First-principles data

crystal & symmetry & case & expt. & theory & remark & theoretical bandgap energy [eV] \\
\hline
cubic ZrPtCoAl & F$\bar{4}$3m, cubic & - & - & HISS & not the ground state & 0.00 \\
rhombohedral BSe & R$\bar{3}$m, rhombohedral & ε$_{biax}$ = +1.6% in the (0001) plane, all other strains zero & - & GW (G0W0@r2SCAN) & doubtful: a control may not isolate what it is meant to, or may not be quite as described & 2.71 \\
tetragonal K$_3$OCl & P4/mbm, tetragonal & same cell size and shape as K$_3$OBr & - & HSE06 & - & 2.20 \\
LiSi2P3 & Imm2 & - & - & SOGGA11-X & - & 2.62 \\
Ba2BiTaO6 & C2/m & - & Ba2BiTaO6 (R-3): band gap 3.2 eV (film, 40 nm, optical absorption) & DD-RSH-CAM & - & 4.23 \\
trigonal CaScAu$_2$Ga$_2$ & P$\bar{3}$m1, trigonal & pressure: 2 GPa & - & vdW-DF3-opt1 & - & 0.00 \\
orthorhombic CaMg$_2$PdPt & Cmcm, orthorhombic & - & - & r2SCAN+SOC & - & 0.00 \\
NbW3Si8 & Pmmm & - & - & HSE06 & - & 0.00 \\
monoclinic YHOSe & P2$_1$/m, monoclinic & - & - & HSE06 & - & 3.07 \\
trigonal InGeSbI$_6$ & P312, trigonal & - & - & r2SCAN+SOC & - & 1.02 \\
orthorhombic ordered CuTe$_{0.5}$S$_{0.5}$ & Cmc2$_1$, orthorhombic & same cell size and shape as Ag$_2$TeS & - & HSE06 & doubtful & 0.52 \\
hexagonal PrAuSi & P6$_3$mc, hexagonal & - & - & HSEsol & - & 0.00 \\
Nb8Sn & Fmmm & - & - & HSE06 & - & 0.00 \\
triclinic SnC$_2$N$_2$Se$_2$ & P$\bar{1}$, triclinic & - & - & mBJ & - & 2.69 \\
Pd6Te3Se & R3 & - & - & PBEsol+DMFT & - & 0.00 \\
TaWMo2C4 & Pmm2 & - & - & rev-vdW-DF2 & - & 0.00 \\
orthorhombic V$_2$MoO$_8$ & Cmm2, orthorhombic & uniaxial strain ε = -1% along [100] & - & HSE06 & - & 2.28 \\
orthorhombic RuPt$_2$ & Immm, orthorhombic & - & - & optB86b-vdW & - & 0.00 \\
pyrite-type MgO$_2$ & - & (001) biaxial strain, ε = -1% & MgO2 (Pa-3): optical gap 4.41 eV (nanostructure, UV-Vis absorption) & r2SCAN & - & 4.59 \\
triclinic Pb$_2$Hg$_4$Se$_3$S$_3$ & P1, triclinic & - & - & vdW-DF3-opt1 & - & 1.02 \\
trigonal ordered CdSe$_{0.5}$S$_{0.5}$ & P3m1, trigonal & 4/4 SL & - & HSE06 & - & 1.60 \\
half-Heusler ZrPdSn & - & (111) biaxial strain, ε = +2% & - & HSE06 & - & 0.47 \\
trigonal Ba$_2$CaSe$_3$ & P$\bar{3}$m1, trigonal & same cell size and shape as Ba$_2$CaTe$_3$ & - & PBEsol & - & 2.05 \\
Sc3Al2N5 & R-3m & +1% biaxial strain in the (0001) plane & - & HSE06 & - & 1.56 \\